DFT results

Task: estimate the DFT-PBEsol result for SnO₂ in Pbca.
Answer: bulk modulus 166 GPa
As measured, SnO2 (rutile, P42/mnm) has a bulk modulus of 218 GPa (K' assumed 7).

Task: estimate the PET-OMat-S (machine-learned potential) result for CaMgFe₄O₈ in R3m.
Answer: bulk modulus 142 GPa

Q: What does PET-OMat-S (machine-learned potential) give for rock salt TaC in Fm3̄m?
A: The bulk modulus is 323 GPa.
Experiment gives TaC (Fm-3m) a bulk modulus of 344 GPa (room-temperature experiment of Brown et al. 1966).

Task: estimate the SevenNet-0 (machine-learned potential) result for HfVO₄ in R3̄m.
Answer: bulk modulus 256 GPa

Task: estimate the SevenNet-0 (machine-learned potential) result for Sr2HfTiO6 in P4/m.
Answer: bulk modulus 162 GPa

Task: estimate the PET-OMat-S (machine-learned potential) result for ordered WTiSi₁.₅Ge₀.₅ in Pm.
Answer: bulk modulus 157 GPa

Q: What does PET-OMat-S (machine-learned potential) give for Ag₂VNbO₆ in R3?
A: The bulk modulus is 101 GPa.

Q: What does PET-OMat-S (machine-learned potential) give for Ta5VC3N3 in Imm2?
A: The bulk modulus is 281 GPa.